crystal & symmetry & system & method & remark & top zone-centre optical mode [1/cm] & experiment \\
\hline
Si & - & sheet & PBEsol & without LO-TO splitting & 592 & - \\
anatase-type ZrO2 & I41/amd & - & PBEsol & without LO-TO splitting & 618 & ZrO2 (monoclinic, P21/c): highest zone-centre phonon = 753 cm⁻¹ (powder, Raman spectroscopy) \\